Calculations on KZnSb [F-43m] with DFT (LDA) yield a bulk modulus B of 38 GPa. With DFT-r2SCAN, we obtain for KInGe [P-6m2] a volume per atom of 32.6 Å³/atom. With AM05, we obtain for Rb2PdF2I2 [#25] a theoretical minimum direct energy gap of 0.783 eV. With DFT-HSE06, we obtain for FeCoSi2 [P4/mmm] a bulk modulus B of 221 GPa. Calculations on potassium bismuth sulfide [#164] with DFT (LDA) yield a theoretical minimum direct energy gap of 1.558 eV. Measurements on KBiS2 (alloy, Fm-3m) find a band gap of 1.23 eV (diffuse reflectance). With PET-MAD-S 1.6 (machine-learned potential), we obtain for SrZn2CdGa [I4mm] (remark: without LO-TO splitting) an ω_max(Γ) of 180 cm⁻¹. Calculations on Ca2SeTe [#123] with B1WC yield a theoretical minimum direct energy gap of 2.635 eV. With CAM-B3LYP, we obtain for ringwoodite (magnesium orthosilicate) ((110) biaxial strain, ε = +1%) a theoretical energy gap of 10.19 eV. When unstrained Mg2SiO4 (Pnma) is measured, the optical gap is 8.4 eV (optical absorption and reflectivity). With DFT-r2SCAN, we obtain for silver plumbite [#15] ((010) biaxial strain, ε = -2.4%) a first-shell Ag bond distance (max.) of 2.095 Å and an out-of-plane strain normal to (010) of 3.638 %. Calculations on YPtP [#187] with r²SCAN+SOC yield a volume per atom of 19.0 Å³/atom. With WC, we obtain for SrMgPdZn [#160] a formation energy of -0.42 eV per atom. With DFT-r2SCAN, we obtain for HfTaNi4Si4 [Cmmm] (at 10 GPa) a first-shell Ta bond distance (max.) of 3.009 Å and a volume strain ε_V of -4.390 %. With SCAN0, we obtain for orthorhombic potassium cyanide [#59] (under +4.5% shear between [001] and [100]) a theoretical energy gap of 7.98 eV. Calculations on Zn6TiO8 [Fm-3m] (-1.5% uniaxial strain along [111]) with HISS yield a theoretical energy gap of 4.37 eV. Calculations on LaNiAgGa [#160] with DFT-HSE06 yield a N(E) within ~0.2 eV of E_F of 0.609 states/eV per atom and an average Fermi velocity of 4.356 10⁵ m/s. With DFT-HSE06, we obtain for Nb8Cu [#139] a N(E) within ~0.2 eV of E_F of 0.865 states/eV per atom.